First-principles data

Calculations on hexagonal ScB₂N₃ (No. 176) (in the AlB₂N₃ lattice) with HSE06 yield a theoretical band gap of 2.95 eV.
Calculations on orthorhombic SnO (No. 29) (uniaxial [100] strain of +1.5%) with DSH yield a theoretical band gap of 2.45 eV. When unstrained SnO (P4/nmm) is measured, the band gap is 0.7 eV.
With r2SCAN, we obtain for hexagonal RbAlAsH (No. 186) (in the RbAlPH lattice) a theoretical band gap of 2.17 eV.
Calculations on orthorhombic Mn₃CuAl₄ (No. 47) (-2.4% isotropic strain within the (001) plane) with BLYP yield a theoretical band gap of 0.00 eV.
With HSE06, we obtain for monoclinic Ag₇Pb₃ (No. 12) (under 10 GPa pressure) a theoretical band gap of 0.00 eV.
With HSE06, we obtain for orthorhombic PdNi₂AgIn₂ (No. 65) a theoretical band gap of 0.00 eV.
With LDA, we obtain for tetragonal PtNiAl₂ (No. 123) a theoretical band gap of 0.00 eV.
With HSE06, we obtain for rhombohedral ordered Mg₀.₅Zn₀.₅In (No. 166) (in the AgZnIn₂ lattice) a theoretical band gap of 0.00 eV.